- Ti2Ag4Ni2B (I4/mmm): PBEsol+DMFT largest long-lived d-shell local moment in the paramagnetic state 1.065 μB, largest instantaneous d-electron local moment 1.897 μB, quasiparticle mass renormalization 1.776
- CdHg2ZnTe2S2 (Amm2): MACE-MPA-0 (machine-learned potential) bulk modulus B 40 GPa
- Al2BP2As (I-4m2), -2.4% biaxial strain in the (001) plane: DSH calculated direct band gap 1.676 eV
- Gd3Na2InS6 (C2/m): PBEsol+SOC maximum spin magnetic moment on a single atom 6.729 μB, maximum magnitude of the site-projected orbital moment 0.040 μB
- Ag3Tl3Te4Se2 (C2/m): PET-MAD-S 1.6 (machine-learned potential) G_VRH 18.40 GPa, VRH-averaged elastic modulus E 48.74 GPa, highest Γ-point phonon frequency of the simulation cell 138.0 cm-1, energy relative to the composition-weighted average of AgTlSe2 and AgTlTe2 in their R-3m forms 1.628 meV/atom, Poisson's ratio (Voigt–Reuss–Hill average) 0.325, isotropic aggregate VP 2.922 km s⁻¹
- Ba4PtPd (C2/m): r²SCAN calculated band gap Eg 0.0 eV
- GaAl2N3 (Imm2), on the lattice of ScAl2N3: HSEsol calculated band gap Eg 4.0 eV; vs measured: GaAl2N3 (alloy, P63mc): band gap = 4.87 eV (film, optical transmittance and reflectance)
- Sc2SiTe (R-3m), +1% biaxial strain in the (10-10) plane: AM05 density of states within about 0.2 eV of the Fermi energy 0.224 states/eV per atom, ⟨vF⟩ 5.514 10⁵ m/s, E(ε) − E(0) 1.775 meV/atom, avg. in-plane stress (+ = tension) 1.161 GPa
- Cs2CoS2F (P-3m1), +0.75% uniaxial strain along [0001]: SOGGA11 V/N 25 Å³/atom
- GeSiC (Imm2): GGA-PBEsol calculated band gap Eg 0.0 eV
- SrAs2SeS3 (P1): MS-PBEl energy relative to the composition-weighted average of SrAs2S4 and SrAs2Se4 in their P1 forms -6.270 meV/atom
- CaZn3O4 (R-3m): rigid-ion Morse (force field) bulk modulus B 163 GPa